Computed values

* triclinic C6H8B2Te4 [P-1]: rVV10 average volume per atom 16.2 Å³ per atom
* rhombohedral Al3As7Ga4 [R3], 4 GPa: HSE average volume per atom 21.8 Å³ per atom
* hexagonal Co5Ge3Ni [P63/mcm], 6 GPa: GGA-PBEsol average volume per atom 11.0 Å³ per atom
* trigonal O8ScTe2Tl [P-3m1]: GGA-PBEsol average volume per atom 18.1 Å³ per atom
* 4H hexagonal Ag: BEEF-vdW average volume per atom 18.6 Å³ per atom [experimental value: volume 18.04 Å³/atom (diffraction)]
* beta-Ge3N4 [P63/m], +2% biaxial strain in the (11-20) plane: MACE-MPA-0+D3(BJ) (machine-learned potential) average volume per atom 12.7 Å³ per atom
* Nb3Ru4Ni [I4/mmm]: PET-OMat-S (machine-learned potential) average volume per atom 15.3 Å³ per atom
* tetragonal Ag2Al5Ta [I4/mmm]: PET-OMat-S (machine-learned potential) average volume per atom 16.6 Å³ per atom
* orthorhombic NiPt3S4 [Fmmm]: SevenNet-l3i5 (machine-learned potential) average volume per atom 18.3 Å³ per atom
* orthorhombic Ge2Si3 [Imma], (010) plane strained biaxially by +1%: Tersoff (force field) average volume per atom 21.3 Å³ per atom
* trigonal CTe2 [P-3m1]: r2SCAN+rVV10 average volume per atom 21.1 Å³ per atom
* tetragonal PdPtSi2 [P4/mmm]: GGA-PBEsol average volume per atom 14.0 Å³ per atom
* Pt4Ni3 [R3], spins alternating (0001) planes: GGA-PBEsol average volume per atom 13.2 Å³ per atom
* Nb8Tl [I4/mmm]: r2SCAN+SOC average volume per atom 18.5 Å³ per atom
* monoclinic C5FeO5 [C2/c], 1.5 GPa: r2SCAN+D3(BJ) average volume per atom 13.6 Å³ per atom [experimental value: C5FeO5 (C2/c) at ambient pressure: volume 16.01 Å³/atom (diffraction)]
* orthorhombic AsBi2Cd6Ti15 [Fmmm]: HSE average volume per atom 18.0 Å³ per atom
* SrY4Te5 [R-3m]: r²SCAN average volume per atom 30.7 Å³ per atom
* sellaite (F2Mg), (110) plane strained biaxially by +2%: LDA average volume per atom 11.1 Å³ per atom [experimental value: unstrained F2Mg (P42/mnm): volume 10.73 Å³/atom (diffraction)]
* rhombohedral AsBPSb [R3m]: r2SCAN+rVV10 average volume per atom 18.6 Å³ per atom
* tetragonal N2NbO4Sr2Ta [P4cc]: GGA-PBEsol average volume per atom 13.0 Å³ per atom
* hexagonal Fe2Si [P-62m]: mBEEF average volume per atom 11.4 Å³ per atom
* monoclinic AgAl5IrY [C2/m]: GGA-PBEsol average volume per atom 17.9 Å³ per atom
* EuF3 [P63/m]: GGA-PBEsol average volume per atom 14.2 Å³ per atom [experimental value: EuF3 (Pnma): volume 12.74 Å³/atom (diffraction)]
* trigonal Cs2F6Mn [P-3m1], (0001) plane strained biaxially by -1%: PET-OMat-S (machine-learned potential) average volume per atom 19.2 Å³ per atom
* AgSn2Sb [P4/mmm]: MACE-MPA-0 (machine-learned potential) average volume per atom 27.2 Å³ per atom
* tetragonal AlGa4P5 [I-4m2], 3 GPa: r²SCAN average volume per atom 19.7 Å³ per atom
* cubic CInLu3 [Pm-3m]: r²SCAN average volume per atom 21.7 Å³ per atom
* orthorhombic CdMgO4Zn2 [Cmmm]: GGA-PBEsol average volume per atom 10.4 Å³ per atom
* rhombohedral O3P2 [R3m]: r2SCAN+D3(BJ) average volume per atom 16.9 Å³ per atom [experimental value: O3P2 (P21/m): volume 16.60 Å³/atom (diffraction)]
* trigonal C2N2Nb3Ru [P3m1]: GGA-PBEsol average volume per atom 10.7 Å³ per atom
* Ga5AlN2Sb4 [C2]: PET-MAD-S 1.6 (machine-learned potential) average volume per atom 21.2 Å³ per atom
* monoclinic CaO9Sr2Ti3 [Pm]: rigid-ion Morse (force field) average volume per atom 11.8 Å³ per atom